Simulation summary

With hybrid DFT (HSE06), we obtain for Au2GeSTe2 in P3m1 a volume per atom of 22.2 Å^3/atom. With DFT-PBEsol, we obtain for cubic magnesium polonide in F4̄3m a volume per atom of 36.4 Å^3/atom. Calculations on rhombohedral Ga₂In₃P₄Sb in R3m with r2SCAN+D3(BJ)-ATM yield a volume per atom of 24.9 Å^3/atom. Calculations on orthorhombic Al₂AsIn₂PSb₂ in Fmm2 with HISS yield a volume per atom of 27.5 Å^3/atom. With DFT (r2SCAN), we obtain for tetragonal Ba₄O₅Pb in I4 (+2% isotropic strain within the (001) plane) a volume per atom of 21.2 Å^3/atom. Calculations on tetragonal CuGe₂MnY in I4̄m2 (under uniaxial strain of -1.5% in the [110] direction) with hybrid DFT (HSE06) yield a volume per atom of 17.8 Å^3/atom. Calculations on Sr5N2S2 in C2/m with SevenNet-0+D3(BJ) (machine-learned potential) yield a volume per atom of 24.8 Å^3/atom. With DFT (r2SCAN), we obtain for orthorhombic AsCa₂SbZn in Cmc2₁ a volume per atom of 26.1 Å^3/atom. With r2SCAN+SOC, we obtain for Ag2CuSiTe4 in I-42m (+3% uniaxial strain along [001]) a volume per atom of 28.9 Å^3/atom. Calculations on cubic titanium disulfide in Fd3̄m with DFT-PBEsol yield a volume per atom of 18.5 Å^3/atom. In the lab, TiS2 (C2/m) shows a volume of 39.12 Å³/atom (diffraction). Calculations on rhombohedral cadmium cyanamide in R3̄m with hybrid DFT (HSE06) yield a volume per atom of 13.4 Å^3/atom. Experimentally, it has a volume of 13.10 Å³/atom (diffraction). Calculations on trigonal Si₃Sn in P3m1 (4 GPa) with DFT-PBEsol yield a volume per atom of 22.1 Å^3/atom. With DFT-PBEsol, we obtain for Cs2Hg3Hf2S8 in P-1 a volume per atom of 28.5 Å^3/atom. With DFT (r2SCAN), we obtain for SnPbGe3Si3 in Pm (+1% biaxial strain in the (001) plane) a volume per atom of 25.3 Å^3/atom. With r2SCAN+SOC, we obtain for monoclinic Ag₃GaLa₂ in Cm a volume per atom of 24.0 Å^3/atom. Calculations on trigonal Mo₂S₆Sn in P3̄m1 with rVV10 yield a volume per atom of 20.1 Å^3/atom. Calculations on tetragonal Si₂Ti₃ in P4/mbm with PET-OMat-S (machine-learned potential) yield a volume per atom of 15.3 Å^3/atom. With revTPSS, we obtain for tetragonal Al₂LaMg₆ in P4/mmm a volume per atom of 23.2 Å^3/atom. With PBEsol+D3, we obtain for AuAlSeTe in I212121 a volume per atom of 25.9 Å^3/atom. Calculations on MgLa2Y in P4mm (-1.6% biaxial strain in the (001) plane) with SOGGA yield a volume per atom of 30.1 Å^3/atom. Calculations on monoclinic Pt₂S₂Se₃SnTe in Cm with HSE06+D3(BJ) yield a volume per atom of 20.8 Å^3/atom. With PET-OMAD-S (machine-learned potential), we obtain for In3GaBNP4 in Cm a volume per atom of 18.8 Å^3/atom. Calculations on cubic MoNb₂W in F4̄3m with PET-OMAD-S (machine-learned potential) yield a volume per atom of 16.4 Å^3/atom. With HSEsol, we obtain for Pb4CGe3 in P-4m2 a volume per atom of 27.2 Å^3/atom. With DFT (r2SCAN), we obtain for triclinic O₁₂Pb₅Sn₃ in P1 (-0.5% isotropic strain within the (001) plane) a volume per atom of 14.8 Å^3/atom. Calculations on monoclinic Ga₆S₂Sb₃Se in C2/m with HISS yield a volume per atom of 21.0 Å^3/atom. With Tersoff (force field), we obtain for orthorhombic GeSi in Imm2 (1 GPa) a volume per atom of 22.4 Å^3/atom. Calculations on BaZn in Pm-3m with mBEEF yield a volume per atom of 35.6 Å^3/atom. Calculations on tetragonal Br₅Cs₂MoO in I4mm (+1.5% isotropic strain within the (001) plane) with DFT-PBEsol yield a volume per atom of 33.4 Å^3/atom. With hybrid DFT (HSE06), we obtain for tetragonal AgAu₂BaZn in I4̄m2 a volume per atom of 24.2 Å^3/atom. With DFT (r2SCAN), we obtain for monoclinic AlAs₂Ga₃N₂ in Cm a volume per atom of 16.2 Å^3/atom. Calculations on tetragonal Fe₂Hf₃Ni in P4/mmm (under uniaxial strain of +1% in the [100] direction) with OFR2 yield a volume per atom of 15.1 Å^3/atom.